When Sn2Ge2SSe2Te [Pm, no. 6] (4/4 superlattice) is calculated with rev-vdW-DF2, the formation energy is -0.32 eV per atom.
We ran HSE06 on FeScBi2O6 [R3, no. 146] (1/1 superlattice) and found that its net magnetic moment is 0.50 μB per atom.
We ran PET-OMat-S (machine-learned potential) on Ga3Nb [I4/mmm, no. 139] and found that its volume is 16.1 Å³ per atom. Experimentally, it has a volume of 15.69 Å³/atom (diffraction).
When a sheet of MoSe2 (two layers, turned 180°, Se over a hollow) is calculated with PBE, the ionization potential is 5.10 eV.
When Mn2Fe2Pt2CoNi [Pm] (1 + 1 superlattice) is calculated with MACE-MPA-0 (machine-learned potential), the bulk modulus is 139 GPa.
We ran PBEsol on Ni2PdCoGe2Si2 [Pm, no. 6] (1/1 superlattice) and found that its density is 7.713 g/cm³, its mean distance to the nearest neighbour is 2.321 Å, its lattice constant a is 5.336 Å, its lattice constant b is 3.328 Å, its lattice constant c is 5.870 Å and its β of the conventional cell is 90.36 °.
We ran PBE+D3(BJ) on a sheet of HfSTe (two layers, parallel, S over a hollow) and found that its density of states within about 0.2 eV of the Fermi level is 0.325 states/eV per atom and its binding energy of the two layers is 0.385 J/m².
When a 2D form of InS is calculated with vdW-DF-cx (remark: doubtful: it includes the strain energy of another functional's geometry), the formation energy is -0.57 eV per atom.
When SnZrSSe3 [P3m1, no. 156] (2/2 superlattice) is calculated with LDA (remark: doubtful: the gap is so narrow that the bands may be crossed or inverted), the theoretical band gap is 0.12 eV.
We ran PBE on Li3PSe4 [I-42m, no. 121] and found that its formation energy is -0.77 eV per atom.
When a 2D form of BiSnSbTe4 (2L, parallel, top-layer Te over bottom-layer Bi) is calculated with rVV10, the lattice constant a is 4.443 Å, the mean distance to the nearest neighbour is 3.134 Å, the height between the outermost atoms is 25.82 Å and the spacing of the two layers' centres is 14.45 Å.
We ran r2SCAN on BiLa2O2 [I4/mmm, no. 139] and found that its lattice constant a is 4.074 Å, its lattice constant c is 14.22 Å, its density is 7.301 g/cm³, its mean distance to the nearest neighbour is 2.639 Å and its mean distance from Bi to its 20 nearest neighbours is 3.939 Å. When it is measured, a = 4.084 Å (powder).
When chalcopyrite MgGeAs2 is calculated with MACE-MPA-0 (machine-learned potential), the volume is 25.6 Å³ per atom.
We ran Stillinger-Weber (force field) on Zn2Cd2TeSe2S [R3m, no. 160] (2/2 superlattice) and found that its volume is 25.8 Å³ per atom.
When TaNaO3 [Amm2, no. 38] is calculated with PBEsol, the mean electron effective mass is 0.41 electron masses.
We ran PBE+D3(BJ) on a 2D form of Bi2MnTe4 and found that its electron affinity is 4.05 eV.
When MnFeCoNi [Pmmm] (2 + 2 superlattice) is calculated with PET-OMat-S (machine-learned potential), the volume is 11.5 Å³ per atom.
When BaSrHf2O6 [P4/mmm] is calculated with LAK, the theoretical band gap is 4.39 eV.
We ran PBEsol on Au3Ir2 [Immm, no. 71] and found that its formation energy is 0.43 eV per atom.
When a sheet of InGaSeTe (two layers, turned 180°, Te over Se) is calculated with PBE+D3(BJ), the binding energy of the two layers is 0.188 J/m².
We ran vdW-DF-cx on a 2D form of AsSbSe2Te and found that its theoretical smallest direct gap is 0.899 eV.
When GaScCu2O4 [P-3m1, no. 164] (1/1 superlattice) is calculated with PBE, the mean electron effective mass is 0.48 electron masses.
We ran revPBE on TiSrO3 [P4mm, no. 99] and found that its volume is 12.5 Å³ per atom. In the lab, TiSrO3 (Pm-3m) shows a volume of 11.85 Å³/atom (diffraction).
When a 2D form of Cr2Se2Te (bilayer, parallel stacking, Te above subsurface Se) is calculated with LDA, the net magnetic moment is 1.19 μB per atom.
We ran PBE on NbZrCN [Pmm2, no. 25] (4/4 superlattice) and found that its volume is 11.8 Å³ per atom.
We ran LDA on NbTaLiNaO6 [R3, no. 146] (2/2 superlattice) (remark: doubtful) and found that its hole mass (harmonic mean over directions) is 2.411 m_e.
When Zn4TeSeS2 [Pm, no. 6] (2/2 superlattice) is calculated with r2SCAN, the density is 4.918 g/cm³, the mean distance to the nearest neighbour is 2.395 Å, the lattice constant a is 6.879 Å, the lattice constant b is 3.996 Å, the lattice constant c is 13.07 Å and the β of the conventional cell is 90.03 °.
We ran PBE+D3(BJ) on GaAlTl2Se2Te2 [R3m, no. 160] (1/1 superlattice) and found that its volume is 29.7 Å³ per atom.
We ran r2SCAN on CsKPtC2 [P2/m] (1 + 1 superlattice) and found that its hole mass (harmonic mean over directions) is 0.404 m_e.
When Mg2STe [R3m, no. 160] is calculated with PBEsol+D3, the mean electron effective mass is 0.22 electron masses.
When Zn2C2Co3Ni3 [R-3m] (1 + 1 superlattice) is calculated with PBE, the density of states within about 0.4 eV of the Fermi level is 0.777 states/eV per atom.
We ran PBE on MgSrCa2Si2 [P21/c, no. 14] (2/2 superlattice) and found that its density is 2.502 g/cm³, its mean distance to the nearest neighbour is 2.884 Å, its lattice constant a is 9.981 Å, its lattice constant b is 8.783 Å, its lattice constant c is 7.522 Å and its β of the conventional cell is 91.57 °.